Computed values

When a (001) slab of tetragonal WNi8 (I4/mmm) (3.5 Å thick film) is calculated with DFT (PBEsol), the surface formation energy is 2.81 J m⁻².
When the (110) surface of Hf2ZnIn (P4/mmm) (4.3 Å film) is calculated with HSE06 hybrid DFT, the E_vac − EF is 3.70 eV.
When a (100) slab of tetragonal Ba2UCuO6 (I4/m) (11.4 Å thick film) is calculated with HSE06 hybrid DFT, the highest spin moment of any atom is 0.743 Bohr magnetons.
When a sheet of monoclinic VPt3S4Se4 (Pm) (2L) is calculated with HSE06+D3 (remark: doubtful), the E_vac − E_CBM is 5.07 eV.
When a neutral tungsten self-interstitial in tetragonal Ti2W2N3 (I4/mmm) (35-atom supercell) is calculated with r²SCAN+SOC, the mean density of states in a window of roughly ±0.4 eV centred on EF is 0.404 states/eV per atom.
We ran r2SCAN meta-GGA on a lithium dopant on a magnesium site in tetragonal MgYSn2 (P4/mmm) (site fraction 1/8) and found that its substitutional energy is -0.35 eV.
When a (10-11) slab of rhombohedral NiCu2Sn4 (R-3m) (10.8 Å thick film) is calculated with HSE12s (remark: doubtful: it includes the strain energy of another functional's geometry), the surface formation energy is 0.72 J m⁻².
We ran r2SCAN meta-GGA on a (010) slab of monoclinic Sc3BiS6 (P2_1/m) (3.8 Å thick film) and found that its calculated energy band gap is 2.50 eV.
When a (001) slab of beta-TiCu4 (6.4 Å thick film) is calculated with HSE06 hybrid DFT, the mean density of states in a window of roughly ±0.2 eV centred on EF is 0.317 states/eV per atom.
We ran HSE06 hybrid DFT on trigonal GaAl5N6 (P3m1) and found that its calculated largest energy gap near the Fermi level is 4.866 eV and its calculated energy of the lowest unoccupied state relative to the highest occupied state is 4.866 eV.
We ran TASK on a neutral hydrogen vacancy (site 2 of 2) in tetragonal Cs2PdH4 (P4_2/mnm) (28-atom supercell) and found that its total magnetization of the cell is 1 Bohr magnetons and its highest spin moment of any atom is 0.301 Bohr magnetons.
When Mg2C3 (Pnnm) is calculated with HSE06 hybrid DFT, the a-axis length is 5.266 Å, the unit cell dimension b is 6.395 Å and the c is 3.717 Å. Experiment gives it a = 5.279 Å (powder X-ray diffraction, on the paper's own axes).